* Bi₂Sb₂S₃Se₃ (R3m), at a pressure of 3 GPa: PBE+D3(BJ) volume change -6.064 %
* Bi₄S₃Te₃, freestanding sheet: HSE06 (remark: doubtful) electron affinity 4.15 eV
* ZrPbPBr, freestanding sheet, under an in-plane biaxial strain of +0.8%: PBEsol work function φ 4.25 eV
* ZrTa2C3 (P-3m1), +2.4% uniaxial strain along [0001], other dimensions held: r2SCAN+SOC N(E) within ~0.2 eV of EF 0.286 states/eV per atom, energy difference ΔE with respect to the unstrained lattice 11.13 meV per atom, uniaxial stress (tension positive) 12.61 GPa
* SnC8Si (Cm): PBEsol N(E) within ~0.2 eV of EF 0.089 states/eV per atom
* zinc-blende ZnS (F4̄3m), +1.5% shear deformation between [110] and [001]: PBEsol softest optical mode frequency at q = 0 (negative if unstable) 278.8 1/cm
* LiSrMn₂F₈ (I422): PBE+U cell parameter a 5.462 Å, c 10.85 Å
* CrCoP (Pnma): PBEsol theoretical Eg 0.00 eV
* ZrN (P63/mmc), on the lattice of TaN: PBEsol theoretical Eg 0.00 eV; vs measured: unstrained ZrN (NaCl type, Fm-3m): band gap 0 eV (a metal, no gap)
* Co₃Ni₄Cu₃ (P3m1), -3% biaxial strain parallel to (0001): PBEsol out-of-plane strain normal to (0001) 1.915 %
* W₂Mo₂S₅Se₃, freestanding sheet, in-plane uniaxial ε = +3.6%, ⊥ shortest lattice translation: MS2 (remark: doubtful) ionization energy 5.42 eV
* NaHSn₂O₅ (Cm): SevenNet-0 (machine-learned potential) isotropic shear modulus μ (Hill approximation) 23.58 GPa, Young's modulus (Voigt–Reuss–Hill average) 61.63 GPa, Poisson's ratio from the Hill-averaged bulk and shear moduli 0.307, longitudinal wave velocity of the polycrystalline aggregate 4.294 km/s, polycrystalline transverse sound velocity 2.267 km/s, θD from the mean sound velocity 315.1 K
* ReVS2Se2 (P-6m2): PBEsol N(E) within ~0.2 eV of EF 0.706 states/eV per atom
* PbO, freestanding sheet: LDA (remark: doubtful: the cell isn't fully relaxed; without LO-TO splitting) highest-frequency Γ mode without LO–TO splitting 501 1/cm
* VTiSi₂ (Pmmm): PBE N(E) within ~0.2 eV of EF 0.709 states/eV per atom
* hexagonal K₃Sb: PBE isotropic shear modulus μ (Hill approximation) 6.24 GPa, Young's modulus (Voigt–Reuss–Hill average) 15.94 GPa, elastic constant C11 22.45 GPa, elastic constant C12 10.39 GPa, elastic constant C13 3.70 GPa
* CoNi₃Si₄ (Pm), +3% biaxial strain parallel to (100): PBEsol N(E) within ~0.2 eV of EF 0.302 states/eV per atom, energy difference ΔE with respect to the unstrained lattice 15.95 meV per atom, average in-plane normal stress (+ tensile, − compressive) 7.532 GPa
* B₂NAs (P6̄m2): r2SCAN+rVV10 V/N 13.5 Å³ per atom
* BaPbO₂S (P4/mmm), at a pressure of 1.5 GPa: RPBE (remark: doubtful) N(E) within ~0.2 eV of EF 0.263 states/eV per atom
* CsCu2Cl3 (Cmcm): PET-OMat-S+D3(BJ) (machine-learned potential) V/N 25.3 Å³ per atom; vs measured: volume 26.35 Å³/atom (diffraction)
* HfSiCSn (P3m1): r2SCAN+rVV10+SOC (remark: doubtful: it includes the strain energy of another functional's geometry) E_form 0.35 eV/atom
* high quartz (SiO₂), -0.75% biaxial strain parallel to (101̄0): MACE-MPA-0 (machine-learned potential) energy difference ΔE with respect to the unstrained lattice 1.059 meV per atom, average in-plane normal stress (+ tensile, − compressive) -1.620 GPa
* SbPbS₂ (P6₃/mmc): PBE (remark: without LO-TO splitting) highest-frequency Γ mode without LO–TO splitting 289 1/cm
* CdHg₃Te₄ (P4̄m2), +4.5% shear deformation between [100] and [001]: Stillinger-Weber (force field) softest optical mode frequency at q = 0 (negative if unstable) 37.00 1/cm
* CuInSe₂, freestanding sheet, in the unit cell of CuInTe₂: PBE mean NN distance 2.658 Å, separation of the outermost nuclei along the surface normal 3.090 Å, mean distance between the selenium site and the 4 closest atoms 2.658 Å
* cubic perovskite BaZrO₃, +1.6% (110) biaxial strain, out-of-plane dimension fixed: PBE energy difference ΔE with respect to the unstrained lattice 7.867 meV per atom, average in-plane normal stress (+ tensile, − compressive) 5.293 GPa
* epsilon-GaSe: LDA theoretical Eg 0.73 eV; vs measured: band gap 2.0 eV (300 K)
* VNbSe₄, freestanding sheet: PBE net magnetization 0.33 μ_B/atom
* SnSSe (C2/m): PBE+D3(BJ) (remark: doubtful) average high-frequency dielectric constant 10.36, mean long-wavelength refractive index 3.218
* Mo₅As₄ (I4/m): CHGNet 0.3.0 (machine-learned potential) V/N 17.6 Å³ per atom
* BiNb₂PS₄ (P3̄m1): PET-OMAD-S (machine-learned potential) bulk modulus K 88 GPa
* Cs₄WTeO₆ (P3), +6.75% shear deformation between [11̄00] and [112̄0]: PBE (remark: doubtful) effective mass of electrons 3.23 mₑ